DFT results

formula & functional & result & expt. \\
\hline
Ti2GeC MAX phase & revTPSS & aggregate shear modulus 118 GPa; isotropic modulus of elasticity E 286 GPa; isotropic transverse contraction ratio 0.217; C11 307 GPa; C12 80.7 GPa; C13 107 GPa & - \\
B2 PtSc & revTPSS & unit cell dimension a 3.268 Å & a = 3.268 Å \\